Task: estimate the PET-OMat-S (machine-learned potential) result for delta-TaN (Fm-3m).
Answer: G_Hill 73.64 GPa, Young's modulus E in the Hill approximation 204.1 GPa, elastic constant C11 599.8 GPa, elastic constant C12 145.8 GPa, elastic constant C44 26.30 GPa and Poisson's ratio (Hill) 0.386
When TaN (hexagonal) is measured, the Young's modulus is 590 GPa.

Q: What does TPSS give for delta-LiAlO2?
A: The direction-averaged hole mass m_h (harmonic mean) is 1.355 m_e.

Task: estimate the DFT (LDA) result for antiperovskite ZnCo3C.
Answer: bulk modulus B 264 GPa

Task: estimate the DFT-PBE result for Al2PAs (P-4m2).
Answer: atomic volume 22 Å³ per atom

Q: What does DFT-PBE give for cubic PbTiO3 (relaxed from Pmmm)?
A: The ΔH_f is -2.3 eV/atom.
Measurements on PbTiO3 (distorted CaTiO3 type, P4mm) find a formation enthalpy of -286.5 kcal/mol, or -2.485 eV/atom (298 K).

Task: estimate the HSE06@PBE result for Hf1 O6 Zr2 (I4/mmm).
Answer: calculated band gap 5.4 eV

Task: estimate the PET-OMAD-S (machine-learned potential) result for cubic BaSnO3 (Pm-3m) (under biaxial strain of -1.2% in the (110) plane).
Answer: lowest ω_opt(Γ) (< 0 if imaginary) 116.7 cm^-1

Task: estimate the PBE+D3 result for Al2 As1 Sb1 (P3m1) (+2% strain applied along the [1-100] axis).
Answer: calculated band gap 0.4 eV

Task: estimate the HSE06@PBE result for Sr2GaNbO6 (P4/mmm).
Answer: calculated band gap 2.8 eV
When Sr2GaNbO6 (I4/m) is measured, the band gap is 3.8 eV (powder, diffuse reflectance).

Q: What does DFT-PBE give for galena (PbS)?
A: The G_Hill is 30.36 GPa, the Young's modulus E in the Hill approximation is 76.49 GPa, the elastic constant C11 is 125.9 GPa, the elastic constant C12 is 16.70 GPa and the elastic constant C44 is 20.04 GPa.
As measured, PbS (Fm-3m) has a shear modulus of 32.6 GPa (galena), a Young's modulus of 70.2 GPa (rock salt, ultrasonic sound velocity), a C11 of 127 GPa (galena, single crystal, 298 K), a C12 of 29.8 GPa (galena, single crystal, 298 K) and a C44 of 23 GPa (300 K).

Task: estimate the SevenNet-0 (machine-learned potential) result for Al2 In1 O6 Sc1 (R3).
Answer: bulk modulus B 171 GPa

Q: What does PET-OMat-S (machine-learned potential) give for Hf1 O4 Zr1 (P-4m2) (under an applied pressure of 6 GPa)?
A: The atomic volume is 11 Å³ per atom.

Q: What does MACE-MPA-0 (machine-learned potential) give for Hf1 W1 (R-3m)?
A: The E − E(P4/mmm) is 26.67 meV per atom.

Task: estimate the SevenNet-l3i5 (machine-learned potential) result for Pb2Bi2Te5 (P-3m1) (remark: doubtful: it includes the strain energy of another functional's geometry).
Answer: ΔH_f -0.3 eV/atom
As measured, it has a formation enthalpy of -225 kJ/mol, or -0.259 eV/atom.

Q: What does DFT-PBEsol give for Mg1 Mn6 Sn6 (P6/mmm) (under biaxial strain of -0.5% in the (0001) plane)?
A: The atomic volume is 17 Å³ per atom.

Q: What does GFN1-xTB (tight binding) give for N8 Ti7 Zr1 (C2/m)?
A: The lowest ω_opt(Γ) (< 0 if imaginary) is 123.1 cm^-1.

Task: estimate the DFT-r2SCAN result for Mo1 Na2 O4 (Cmcm).
Answer: effective mass of electrons 4.33 m_e

Q: What does DFT-r2SCAN give for Hf1 N4 Ti1 Zr2 (Imma) (ordered, space group Imma, 46% unlike pairs)?
A: The DOS within ~0.4 eV of E_F is 0.358 states/eV per atom.

Task: estimate the DFT-PBE result for C1 Li1 (Immm) (+3% strain along the [001] axis, no transverse cell relaxation).
Answer: average nearest-neighbour interatomic distance 1.742 Å, shortest Li nearest-neighbour distance 2.225 Å and longest Li bond length in the first coordination shell 2.633 Å

Task: estimate the DFT-PBEsol result for Ge1 Si3 Ta4 (Pmmm) (remark: without LO-TO splitting).
Answer: top zone-centre optical mode 404 cm^-1

Q: What does MACE-MPA-0 (machine-learned potential) give for HfSiZr2O8 (I-42m)?
A: The bulk modulus B is 215 GPa.

Task: estimate the DFT-PBEsol result for tetragonal SrSnO3 (I4/mcm) (under biaxial strain of +1.5% in the (100) plane) (remark: doubtful).
Answer: direction-averaged hole mass m_h (harmonic mean) 1.697 m_e

Task: estimate the DFT-PBE result for RuPdAl2 (P4/mmm) (remark: doubtful: it includes the strain energy of another functional's geometry).
Answer: ΔH_f -0.8 eV/atom

Q: What does DFT-PBE give for C3 In4 N1 (Pm-3m)?
A: The DOS within ~0.2 eV of E_F is 0.539 states/eV per atom.

Q: What does PET-MAD-S 1.6+D3(BJ) (machine-learned potential) give for F4 Na1 Y1 (R-3m)?
A: The G_Hill is 38.46 GPa, the Young's modulus E in the Hill approximation is 95.12 GPa, the elastic constant C11 is 146.8 GPa, the elastic constant C12 is 47.30 GPa, the elastic constant C13 is 27.80 GPa and the elastic constant C33 is 76.47 GPa.

Task: estimate the DFT-PBE result for Al1 As8 Ga4 In3 (Pm).
Answer: ΔH_f -0.3 eV/atom

Task: estimate the DFT-PBE result for a free-standing 2D crystal of B2 N1 P1 (uniaxial Δa/a_0 = -0.8%, with a the shortest lattice vector).
Answer: direction-averaged hole mass m_h (harmonic mean) 0.305 m_e, E_strain 1.304 meV per atom and uniaxial stress as force per unit width (positive for tension) -1.348 N/m

Q: What does LDA+SOC give for Ni2 Pd1 Pt1 Si4 (Pm) (+4.5% strain applied along the [010] axis)?
A: The DOS within ~0.2 eV of E_F is 0.257 states/eV per atom.

Task: estimate the DFT-r2SCAN result for Cd5 S3 Se3 Zn1 (P3m1).
Answer: lowest ω_opt(Γ) (< 0 if imaginary) 23.19 cm^-1

Task: estimate the PBE+D3(BJ) result for Hf2S3Se (P3m1) (+3% biaxial strain in the (0001) plane).
Answer: ε_⊥ (normal to the (0001) plane) -1.316 %

Q: What does DFT-PBEsol give for Nb1 O6 Rb2 Ta1 (P4/mmm) (fixed K2TaNbO6 cell)?
A: The lowest ω_opt(Γ) (< 0 if imaginary) is -166.6 cm^-1, the relative permittivity ε_r (electronic contribution, averaged over directions) is 6.215 and the mean long-wavelength refractive index is 2.493.

Task: estimate the DFT-PBE result for LiBiSe3 (R-3c).
Answer: DOS within ~0.2 eV of E_F 0.619 states/eV per atom